Calculated properties

We ran r2SCAN on CsCl-type HgLu (No. 221) and found that its volume is 23.7 Å³/atom. Measurements on it find a volume of 23.46 Å³/atom (diffraction). We ran r2SCAN on CrP₂W (No. 44) and found that its volume is 13.8 Å³/atom. We ran r2SCAN on Y4Co3C5 (C2/m) and found that its volume is 14.7 Å³/atom. We ran r2SCAN on MoO₅Sr₂ (No. 12) and found that its volume is 17.2 Å³/atom. We ran r2SCAN on Mg5MnAu6 (Immm) and found that its volume is 17.3 Å³/atom. When Ga₂Pd₂Sr₃ (No. 57) is calculated with r2SCAN, the volume is 25.7 Å³/atom. When AlF₆NaRb (No. 149) is calculated with r2SCAN, the volume is 17.2 Å³/atom. We ran r2SCAN on La₃Mg₃Zn₈ (No. 71) and found that its volume is 21.0 Å³/atom. When Br₆In₂PrRb (No. 146) is calculated with r2SCAN+rVV10, the volume is 37.9 Å³/atom. When La₃S₆Tl (No. 36) is calculated with r2SCAN+rVV10, the volume is 26.9 Å³/atom. When Ba₃Cr₂O₉Ta (No. 40) is calculated with r2SCAN+U, the volume is 13.3 Å³/atom. We ran r2SCAN on Li₅P₃Ti (No. 15) and found that its volume is 16.6 Å³/atom. When Fe₃GaNi₄ (No. 139) is calculated with r2SCAN, the volume is 11.4 Å³/atom. We ran r2SCAN on Ag₇NO₁₁ (No. 42) and found that its volume is 12.7 Å³/atom. When Ag₅Al₃ (No. 1) is calculated with r2SCAN, the volume is 16.4 Å³/atom. When Cu₃Ni₃Zn₂ (No. 47) is calculated with r2SCAN, the volume is 11.4 Å³/atom.